Benchmark for chiolite Na5Al3F14

Formation energy: calculated: PBEsol -3.245 eV/atom; SCAN -3.555 eV/atom; HSE06 -3.387 eV/atom; HSEsol -3.418 eV/atom; vdW-DF-cx -3.317 eV/atom; MACE-MPA-0 (a learned potential that was trained on PBE), at its own relaxed structure and not DFT's -3.231 eV/atom; revPBE+D3 -3.199 eV/atom; HSE06+D3 -3.427 eV/atom; r2SCAN -3.52 eV/atom; revPBE -3.118 eV/atom; PBE0 -3.398 eV/atom; vdW-DF2 -3.544 eV/atom; LDA -3.468 eV/atom; BEEF-vdW -3.362 eV/atom | measured: -7581.4 kJ/mol, or -3.5716 eV/atom (formation enthalpy, chiolite, single crystal, 298.15 K, solid-electrolyte emf); -7580 kJ/mol, or -3.57 eV/atom (formation enthalpy, 298 K, thermochemical tables)
Lattice constant c: calculated: LAK 10.28 Å; PBE0 10.45 Å; PBE 10.57 Å; SCAN 10.29 Å; rVV10 10.44 Å; vdW-DF-cx 10.54 Å; PBEsol 10.43 Å; HSE06+D3 10.3 Å; LDA 10.18 Å; r2SCAN 10.38 Å; HSEsol 10.35 Å; AM05 10.54 Å; B3LYP 10.48 Å; optB86b-vdW 10.46 Å | measured: 10.402 Å (chiolite, single crystal, 298 K, X-ray diffraction); 10.38 Å (K7_5); 10.39 Å (chiolite, powder, 298 K, X-ray diffraction); 10.41 Å (chiolite)
Lattice constant a: calculated: PBE 7.136 Å; revPBE 7.274 Å; r2SCAN-L 6.954 Å; AM05 7.097 Å; MS2 6.974 Å; PBE0 7.043 Å; vdW-DF3-opt2 7.001 Å; HSE06 7.042 Å; HSE06+D3 6.937 Å; LDA 6.841 Å; r2SCANh 6.938 Å; PBE+D3 7.042 Å; r2SCAN 6.952 Å; PBEsol 7.019 Å | measured: 7.019 Å (chiolite); 7 Å (chiolite, powder, 298 K, X-ray diffraction); 7.014 Å (diffraction)
Volume: calculated: B3LYP 11.94 Å³/atom; SCAN 11.19 Å³/atom; PBEsol 11.68 Å³/atom; vdW-DF2 12.12 Å³/atom; LDA 10.82 Å³/atom; r2SCAN 11.4 Å³/atom; PET-OMat (a learned potential that was trained on PBE), at its own relaxed structure and not DFT's 12.15 Å³/atom; PBE 12.23 Å³/atom; HSE06 11.77 Å³/atom; vdW-DF3-opt2 11.62 Å³/atom; r2SCAN+D4 11.31 Å³/atom; BEEF-vdW 12.38 Å³/atom; r2SCANh 11.32 Å³/atom; PBE0 11.78 Å³/atom | measured: 11.63 Å³/atom (diffraction)
Density: calculated: r2SCAN+rVV10 3.12 g/cm³; r2SCAN 3.06 g/cm³ | measured: 3 g/cm³ (chiolite, measured specific gravity); 2.998 g/cm³ (chiolite, X-ray density); 2.9 g/cm³ (chiolite)